DFT results

Hf9ReMn3As (P63/mmc, hexagonal) by DFT-PBE -> computed band gap on the k-point mesh, which may exceed the true gap (0 if below 0.1 eV) 0.00 eV
AlBNAs (R3m, rhombohedral) by revPBE+D3(BJ) -> reciprocal of the direction-averaged inverse hole effective mass 0.310 m_0
Co3NiSn4 (R3) by rSCAN (remark: doubtful: it includes the strain energy of another functional's geometry) -> formation energy per atom 0.2 eV atom⁻¹
Cr2PAs (P-6m2, hexagonal), pressure: 4.5 GPa by optB88-vdW -> electronic density of states near the Fermi level (within about 0.2 eV) 0.650 states/eV per atom, spin polarization near the Fermi level 22.65 %, max. atomic spin moment ms 2.076 μB
Li2InCd (Fm-3m, cubic), pressure: 2 GPa by DFT-PBEsol -> VRH Poisson's ratio 0.255, longitudinal wave velocity of the polycrystalline aggregate 3.743 km/s, shear sound speed (polycrystalline) 2.147 km/s, θD from the mean sound velocity 276.1 K
NbNiSi (F-43m, cubic) by revPBE (remark: without LO-TO splitting) -> highest optical phonon frequency at Γ 297 1/cm
dhcp Al (P63/mmc) by DFT (LDA) -> lowest optical-branch frequency at the BZ center (negative for an imaginary mode) 80.32 1/cm
Ba2ZrTiO6 (Amm2, orthorhombic), +0.5% strain applied along the [100] axis by DFT (LDA) (remark: doubtful) -> reciprocal of the direction-averaged inverse hole effective mass 1.373 m_0
Ti2Nb3ZrN6 (P3m1, trigonal) by DFT-PBE -> electronic density of states near the Fermi level (within about 0.4 eV) 0.412 states/eV per atom
WMo2N3 (C2/m, monoclinic), shear strain of +5.4% between the [100] and [010] directions by DFT-PBEsol -> electronic density of states near the Fermi level (within about 0.4 eV) 0.459 states/eV per atom, strain energy 24.75 meV per atom, shear stress component 14.94 GPa
GaAlSbBi (P3m1, trigonal), (0001)-plane biaxial strain: -0.75% by PET-OMat-S (machine-learned potential) (remark: without LO-TO splitting) -> highest optical phonon frequency at Γ 295 1/cm
BaPbO2S (P4/mmm, tetragonal) by PBE+D3 -> formation energy per atom -1.3 eV atom⁻¹
AlFe2Si (Fm-3m, cubic) by PET-OMat-S (machine-learned potential) -> incompressibility 206 GPa
InS (I4/mcm, tetragonal) by DFT-PBEsol -> mean atomic volume 24 A^3/atom; vs measured: InS (Pnnm): volume = 23.29 Å³/atom (diffraction)
B1 HfN, -2.4% biaxial strain in (001), no Poisson relaxation by DFT-r2SCAN -> electronic density of states near the Fermi level (within about 0.2 eV) 0.282 states/eV per atom, average vF 11.46 10⁵ m/s, strain energy 33.04 meV per atom, direction-averaged in-plane stress σip (positive for tension) -20.44 GPa
GeSi3C3Sn (P3m1, trigonal), pressure: 4.5 GPa by rev-vdW-DF2 -> ΔV/V -4.761 %
NbS2, sheet by DFT (LDA) -> workfunction 6.3 eV
In3AlN4 (P3m1, trigonal) by HSE03 -> computed smallest direct gap 0.960 eV
Mg3ZnO4 (Pmm2), +0.75% biaxial strain in the (010) plane by mBJ -> computed smallest direct gap 4.809 eV
Fe5ZnO8 (Cm, monoclinic) by DFT-r2SCAN -> max. atomic spin moment ms 4.020 μB
NbMoO5 (Amm2), -1.5% uniaxial strain along [001], other dimensions held by DFT-PBEsol -> mean nearest-neighbour distance 1.894 Å, shortest Mo nearest-neighbour distance 1.898 Å, longest Mo bond length in the first coordination shell 2.061 Å
Ag5CuSn2 (Pm, monoclinic) by SevenNet-0 (machine-learned potential) -> lowest optical-branch frequency at the BZ center (negative for an imaginary mode) 51.51 1/cm
BaSrSb (Imm2, orthorhombic) by DFT (LDA) -> computed Eg 0.0 eV
Mo4SSe7 (Pm, monoclinic), (001)-plane biaxial strain: +1.5% by GFN1-xTB (tight binding) (remark: doubtful: it relaxed to a cell whose proportions differ from the given one's by over 8%) -> computed Eg 0.8 eV
Mg2TiGeO6 (R3), +0.8% uniaxial strain along [0001] by DFT-PBEsol -> reciprocal of the direction-averaged inverse hole effective mass 1.489 m_0, strain energy 0.409 meV per atom, longitudinal stress in uniaxial tension (+) or compression (−) 1.930 GPa
MoSTe (R3m), -1.6% biaxial strain in the (0001) plane by GW (G0W0@PBE) -> computed Eg 0.9 eV
TiWVC2 (R3m), +1.2% biaxial strain in the (0001) plane by DFT-PBEsol -> computed Eg 0.0 eV
Mo2S3Se (P3m1, trigonal), +3% biaxial strain in (0001), no Poisson relaxation by PBE0@PBE -> computed smallest direct gap 2.252 eV
Sc3In2N5 (R-3m, rhombohedral) by PET-OMat-S (machine-learned potential) -> G_VRH 103.4 GPa, Hill-averaged Young's modulus 259.8 GPa, c11 350.8 GPa, c12 104.0 GPa, c13 89.10 GPa, c33 332.6 GPa
Cd5ZnS6 (R3, rhombohedral), (0001)-plane biaxial strain: -1% by PBE+D3(BJ) -> reciprocal of the direction-averaged inverse hole effective mass 0.360 m_0
Mg4Te3Se (P-43m, cubic) by DFT-r2SCAN -> mean atomic volume 32 A^3/atom
WMoTeSe3 (P1), -1% uniaxial strain along [001] by GLLB-SC (remark: doubtful) -> CBM effective mass 0.57 m_0